First-principles data

Crystal; Space group; Case; Method; Remark; Formation energy [eV per atom]; experiment
zinc selenide (ZnSe); #194; -; PBE+D3(BJ); -; -0.41; ZnSe (F-43m): formation enthalpy = -163 kJ/mol (298 K)
Re4S3Se3Te2; #156; -; rev-vdW-DF2; -; -0.11; -
cadmium sulphate (CdSO4); #63; -; LDA; -; -1.59; CdSO4 (Pmn21): formation enthalpy = -1.612 eV/atom (powder, standard thermochemical table)
ZnS; P63mc; started as P63mc; LDA; doubtful: it includes the strain energy of another functional's geometry; -0.91; ZnS (sphalerite, F-43m): formation enthalpy = -205.98 kJ/mol (298.15 K)
CrTiZrN3; #44; -; SevenNet-0 (machine-learned potential); -; -1.26; -
Rb4CoGe2O7; #2; -; PBE+U; -; -1.94; -
MnFeCo3Ni3; #25; -; PET-OMat-S (machine-learned potential); -; -0.04; -
Co2Mg11; #217; -; LAK; doubtful: it includes the strain energy of another functional's geometry; 0.14; -
zirconium disulfide (ZrS2); #186; -; LAK; doubtful: it includes the strain energy of another functional's geometry; -1.80; ZrS2 (P-3m1): formation enthalpy = -576.9 kJ/mol, or -1.993 eV per atom (at 298 K)
cadmium hafnate (CdHfO3); #155; -; MACE-MPA-0+D3(BJ) (machine-learned potential); -; -2.69; -
In2GaSb3; Imm2; -; MACE-MPA-0 (machine-learned potential); -; -0.13; -
silicon carbide (SiC); #160; -; r²SCAN; doubtful: it includes the strain energy of another functional's geometry; 0.21; SiC (phase not stated): formation enthalpy = -65.3 kJ/mol (298 K, marked uncertain)
PbSiCSn; #156; -; PET-OMat-S (machine-learned potential); -; 0.64; -
BaGa2As2; #14; -; PBE+D3(BJ); doubtful: it includes the strain energy of another functional's geometry; -0.65; -
HfZr3O8; C222; -; MACE-MPA-0 (machine-learned potential); -; -3.56; -
Th3Au4; #148; -; r2SCAN+SOC; doubtful: it includes the strain energy of another functional's geometry; -0.77; -
CaCd3Zn2S6; #156; -; GGA-PBEsol; -; -0.84; -
TlBiI4; #65; -; r²SCAN; doubtful: it includes the strain energy of another functional's geometry; -0.70; -
gallium(II) sulfide (GaS); #194; -; PET-OMat-S (machine-learned potential); doubtful: it includes the strain energy of another functional's geometry; -0.30; GaS (hexagonal, P63/mmc): formation enthalpy = -209.2 kJ/mol, or -1.084 eV/atom (298 K)
Ga4TeSe2S; #156; -; SevenNet-0+D3(BJ) (machine-learned potential); -; -0.52; -
zinc-blende cadmium telluride; -; -; r²SCAN; -; -0.56; formation enthalpy = -22.1 kcal/mol, or -0.479 eV/atom (zincblende)
Pb3STe2; #139; -; rSCAN; -; -0.51; -
Zn4Se3O; #8; -; MACE-MPA-0 (machine-learned potential); -; -0.82; -
Hg5MnSe2Te4; #8; -; MACE-MPA-0 (machine-learned potential); -; -0.22; -
IrNiCu; #42; -; PET-OMat-S (machine-learned potential); -; 0.19; -
In2Al3NAs4; #8; -; PBE+D3(BJ); -; -0.29; -
BeZn2S2Te; #44; -; GGA-PBE; -; -0.64; -
Bi2SbTe2S; P-3m1; -; MACE-MPA-0 (machine-learned potential); -; -0.10; -
LiAlTi2O6; #25; -; GGA-PBEsol; -; -2.76; -
hafnium silicate (HfSiO4); #109; -; GGA-PBEsol; -; -3.07; HfSiO4 (I41/amd): formation enthalpy = -2050 kJ/mol (powder, 298 K, drop solution calorimetry)
D023 hafnium trialuminide; -; -; GGA-PBE; -; -0.40; formation enthalpy = -148 kJ/mol (give or take 0.021, at 300 K, by direct drop calorimetry)
GeSi5; #156; -; LDA; doubtful: it includes the strain energy of another functional's geometry; 0.01; -